WSSe (Cm) | DFT-LDA | calculated smallest direct gap 1.347 eV; vs measured: WSSe (alloy, P63/mmc): optical gap = 1.77 eV (1 layer, micro-photoluminescence peak)
HfNbCN (P4/mmm) | DFT (PBEsol) | density of states within about 0.4 eV of the Fermi level 0.343 states/eV per atom
Ga3As2Sb (P3m1), (11-20) surface, 8.4 Å film | AM05 | electron affinity 3.7 eV
WMoS3Te, sheet | r2SCAN meta-GGA (remark: doubtful) | electron affinity 4.5 eV
SiS$_{2}$ (P2$_{1}$/c), isolated sheet, 3 layers | PET-OMAD-S+D3(BJ) (machine-learned potential) | cleavage energy 0.4 J/m2
Ga$_{3}$AsSb$_{2}$(100) (I$\bar{4}$m2), 6.3 Å film | HSE03 | electron affinity 4.5 eV
Ag-In compound AgIn (P3m1), (11$\bar{2}$0) slab, 9.8 Å film | PET-MAD-S 1.6 (machine-learned potential) | surface energy 0.5 J/m2
hafnium vanadium niobium nitride (Hf$_{2}$VNbN$_{4}$) (Pmm2) | r2SCAN meta-GGA | volume 11 Å³/atom
iron nickel boride (FeNiB$_{2}$) (P2$_{1}$/m), (010) slab, 6.0 Å film | DFT (PBEsol) (remark: doubtful) | surface energy 3.3 J/m2
zinc-blende Si$_{0.5}$Ge$_{0.5}$(110) (F$\bar{4}$3m), 17.8 Å film, hydrogen-capped | DFT (PBE) | distance between the film's outermost nuclei other than H 15.80 Å | shortest distance between two atoms other than H 2.410 Å
W2MoS3Se3, Br substituting for S (site 2 of 3) in a sheet, 1 in 9 | DFT (PBE) | net spin moment of the cell 1 μB | largest spin moment on one atom 0.352 μB
scandium indium gallium oxide (ScInGa$_{2}$O$_{6}$) (P$\bar{3}$m1), (10$\bar{1}$0) slab, 11.5 Å film | DFT (PBEsol) | surface energy 1.0 J/m2